At the DFT (PBEsol) level, Mg₂Co₂Ga₃ (#12) shows an average volume per atom of 15.1 Å^3/atom.
At the HSE06 hybrid DFT level, Li₂MnCl₄ (#65) shows a net magnetic moment μ of 0.71 Bohr magnetons per atom.
At the r2SCAN meta-GGA level, Ti₂Pd₃Pt₃ (#166) (1 + 1 superlattice) shows a density of 13.89 g/cm³, a ⟨d_NN⟩ of 2.763 Å, an a-axis length of 5.527 Å, a lattice parameter c of 13.56 Å, an average nearest-neighbor distance around Pt (CN = 12) of 2.765 Å and an average nearest-neighbor distance around Pd (CN = 12) of 2.765 Å.
According to DFT (PBEsol), LaAg2AlPb (I4mm) (1 + 1 superlattice) has a ΔH_f of -0.34 eV per atom.
At the v2-sregTM level, CuAl₅ (#123) shows a DOS near E_F (about ±0.4 eV) of 0.366 states/eV per atom.
At the HSE06 hybrid DFT level, TiFeIrGa (#216) shows a ΔH_f of -0.61 eV per atom.
At the LAK level, hcp Pd (P63/mmc) shows a computed band-gap energy of 0.00 eV. As measured, Pd (phase not stated) has a band gap of 0 eV (a metal, no gap).
At the PBEsol+SOC level, CoAlGe (P4/nmm) shows a computed band-gap energy of 0.00 eV.
At the HSE06 hybrid DFT level, Pb₃SnSeSTe₂ (#8) (1 + 1 superlattice) shows an optical transition energy (median) of 2.694 eV.
According to r2SCAN meta-GGA, 1T-NbS2 (P-3m1) has a DOS near E_F (about ±0.4 eV) of 0.519 states/eV per atom.
At the rigid-ion Morse (force field) level, CaSnO3 (Cmcm) shows an average volume per atom of 12.2 Å^3/atom. Experimentally, CaSnO3 (Pm-3m) has a volume of 10.97 Å³/atom (diffraction).
According to r2SCAN meta-GGA, cubic CaGeO₃ perovskite (#221) (remark: doubtful) has a harmonic mean of the directional hole effective masses of 0.941 m_0.
At the r2SCAN meta-GGA level, HfCuGa (#194) shows a DOS near E_F (about ±0.4 eV) of 0.578 states/eV per atom.
At the r²SCAN+D3(BJ) level, ZrSnS₂Te₂ (#8) shows a density of 5.252 g/cm³, a ⟨d_NN⟩ of 2.662 Å, an a-axis length of 14.49 Å, a unit-cell edge length b of 3.796 Å, a lattice parameter c of 6.849 Å and an interaxial angle β in the conventional cell of 117.3 °.
At the DFT (PBEsol) level, Hf₄Ni (#139) shows a computed band-gap energy of 0.00 eV.
According to r2SCAN meta-GGA, SrMg₃Ag₂ (#191) has a ΔH_f of -0.20 eV per atom.
At the HSE06 hybrid DFT level, Cs2CAs2 (C2/m) shows an average volume per atom of 41.4 Å^3/atom.
At the DFT-LDA level, ordered Fe₂In₀.₅Ga₀.₅ (#164) (1 + 1 superlattice) shows a bulk modulus B of 178 GPa.
At the HSE06 hybrid DFT level, ordered MnRhCoAl₀.₅Ga₀.₅ (#115) (2 + 2 superlattice) (remark: doubtful: it includes the strain energy of another functional's geometry) shows a ΔH_f of -0.57 eV per atom.
According to PET-OMat-S (machine-learned potential), Ba₂SrBi₂ (#164) has a ΔH_f of -0.86 eV per atom.
At the DFT (PBEsol) level, ordered Mo₀.₅W₀.₅Al₅ (#149) (1 + 1 superlattice) shows a bulk modulus B of 130 GPa.
According to r2SCAN meta-GGA, CoIr₂PdSi₂Ge₂ (#6) (1 + 1 superlattice) has an average nearest-neighbor distance around Ge (CN = 6) of 2.491 Å and an average nearest-neighbor distance around Si (CN = 6) of 2.473 Å.
According to AM05, C11b Cr₂Al has an average volume per atom of 12.2 Å^3/atom.
At the EAM (force field) level, PdAg2Au2 (Pmmn) (2 + 2 superlattice) shows a modulus of rigidity (Hill average) of 34.34 GPa, an isotropic Young's modulus in the Voigt–Reuss–Hill (VRH) scheme of 94.89 GPa, a polycrystalline Poisson's ratio ν (Hill average) of 0.382, a v_L (polycrystal) of 3.523 km s⁻¹, a polycrystalline shear wave velocity of 1.542 km s⁻¹ and a Debye characteristic temperature from elastic data of 203.8 K.
According to HSE12s, SrCaVO₃ (#10) (1 + 1 superlattice) (remark: not the ground state) has a computed band-gap energy of 2.26 eV.
At the DFT-LDA level, ordered Ba₀.₅Sr₀.₅FeCoP₂ (#21) (2 + 2 superlattice) shows a computed band-gap energy of 0.00 eV.
At the r2SCAN meta-GGA level, W₄RuRhAg₂ (#51) (2 + 2 superlattice) shows a DOS near E_F (about ±0.4 eV) of 0.696 states/eV per atom.
At the DFT (PBEsol) level, Ta4WRu (P4/mmm) shows a ΔH_f of -0.22 eV per atom.
According to LAK, Ir₄In₃Pb₃ (#10) (1 + 1 superlattice) (remark: doubtful: it includes the strain energy of another functional's geometry) has a ΔH_f of 0.10 eV per atom.
According to EAM (force field), hexagonal close-packed Ta (remark: doubtful: it relaxed to a cell whose proportions differ from the given one's by over 8%) has an average volume per atom of 17.7 Å^3/atom. As measured, Ta (P-421m) has a volume of 18.44 Å³/atom (295 K, diffraction).
At the HSE06 hybrid DFT level, LaCuAu₂ (#63) shows an average volume per atom of 21.8 Å^3/atom.
At the DFT-LDA level, PdZnO₂ (#166) (remark: doubtful: it includes the strain energy of another functional's geometry) shows a ΔH_f of -1.14 eV per atom.